Calculated properties

Within r2SCAN+rVV10, ScRu<sub>2</sub>Sn (Fm-3m, #225) is found to have a bulk modulus B<sub>0</sub> of 191 GPa.

Bi2Sn3Te6 (R-3m) was studied in r2SCAN+rVV10, where its bulk modulus B<sub>0</sub> equals 36 GPa.

KNaZnP2O7 (P21/c) was studied in DFT-r2SCAN, where its bulk modulus B<sub>0</sub> equals 41 GPa.

Within DFT-PBEsol, Co3In2O8 (C2/m) is found to have a bulk modulus B<sub>0</sub> of 191 GPa.

Within DFT-r2SCAN, pyrite-type ZnSe<sub>2</sub> is found to have a bulk modulus B<sub>0</sub> of 66 GPa.

Within r2SCAN+rVV10, AgCuSnTe<sub>3</sub> (P2<sub>1</sub>/m, #11) is found to have a bulk modulus B<sub>0</sub> of 41 GPa.

LaSbO4 (P21/c) was studied in r2SCAN+rVV10, where its bulk modulus B<sub>0</sub> equals 114 GPa.

Fe5Ni7 (P4/mmm) was studied in r2SCAN+rVV10, where its bulk modulus B<sub>0</sub> equals 209 GPa.

Within DFT-r2SCAN, Hf<sub>4</sub>C<sub>3</sub> (C2/c, #15) is found to have a bulk modulus B<sub>0</sub> of 192 GPa.

anti-K2NiF4-type Sr<sub>4</sub>P<sub>2</sub>O was studied in DFT-r2SCAN, where its bulk modulus B<sub>0</sub> equals 54 GPa.

SmIrIn<sub>2</sub> (Cmcm, #63) was studied in DFT-r2SCAN, where its bulk modulus B<sub>0</sub> equals 100 GPa.

Zr3BiN (Cmcm) was studied in DFT-r2SCAN, where its bulk modulus B<sub>0</sub> equals 131 GPa.

Within r2SCAN+rVV10, Zr<sub>3</sub>TaSi<sub>2</sub> (Fmm2, #42) is found to have a bulk modulus B<sub>0</sub> of 155 GPa.

Cd5In2Se8 (I-4m2) was studied in r2SCAN+rVV10, where its bulk modulus B<sub>0</sub> equals 42 GPa.

Within r2SCAN+rVV10, ErBiTe<sub>3</sub> (R3m, #160) is found to have a bulk modulus B<sub>0</sub> of 31 GPa.

Within r2SCAN+rVV10, Th3Sb4 (I-43d) is found to have a bulk modulus B<sub>0</sub> of 85 GPa.

Within DFT-r2SCAN, ScRuGe2 (Pbam) is found to have a bulk modulus B<sub>0</sub> of 147 GPa.

P<sub>4</sub>S<sub>6</sub> (P2<sub>1</sub>/c, #14) was studied in r2SCAN+rVV10, where its bulk modulus B<sub>0</sub> equals 12 GPa.

ordered CuTe<sub>0.25</sub>Se<sub>0.75</sub> (Pmn2<sub>1</sub>, #31) was studied in r2SCAN+rVV10, where its bulk modulus B<sub>0</sub> equals 74 GPa.

Within DFT-r2SCAN, Sr2Sc2O5 (Pbam) is found to have a bulk modulus B<sub>0</sub> of 105 GPa.

MnBO3 (C2/c) was studied in DFT-r2SCAN, where its bulk modulus B<sub>0</sub> equals 159 GPa.

Within DFT-r2SCAN, Hf<sub>2</sub>TiC<sub>2</sub> (C2/m, #12) is found to have a bulk modulus B<sub>0</sub> of 176 GPa.

SiTe (R-3m, #166) was studied in r2SCAN+rVV10, where its bulk modulus B<sub>0</sub> equals 33 GPa.

Within r2SCAN+rVV10, alpha-AlF<sub>3</sub> (R-3c, #167) is found to have a bulk modulus B<sub>0</sub> of 53 GPa. When it is measured, the bulk modulus is 53.06 GPa (powder, 295 K, diamond-anvil X-ray diffraction).

FeIr<sub>5</sub> (Cmmm, #65) was studied in DFT-r2SCAN, where its bulk modulus B<sub>0</sub> equals 326 GPa.

YScSb (P4/nmm) was studied in DFT-r2SCAN, where its bulk modulus B<sub>0</sub> equals 73 GPa.

Within r2SCAN+U, Li<sub>2</sub>Zn<sub>2</sub>Mo<sub>3</sub>O<sub>12</sub> (P-1, #2) is found to have a bulk modulus B<sub>0</sub> of 68 GPa.

Within r2SCAN+rVV10, KAlTe2 (I4/mcm) is found to have a bulk modulus B<sub>0</sub> of 24 GPa.

Within DFT-r2SCAN, Heusler ScNi<sub>2</sub>In is found to have a bulk modulus B<sub>0</sub> of 133 GPa.

CaBi<sub>6</sub>V<sub>4</sub>O<sub>20</sub> (P-1, #2) was studied in r2SCAN+U, where its bulk modulus B<sub>0</sub> equals 51 GPa.

Within r2SCAN+rVV10, Rb6Na4Tl13 (Im-3) is found to have a bulk modulus B<sub>0</sub> of 19 GPa.

Within DFT-r2SCAN, Sr<sub>3</sub>P<sub>3</sub>N<sub>7</sub> (P2/c, #13) is found to have a bulk modulus B<sub>0</sub> of 104 GPa.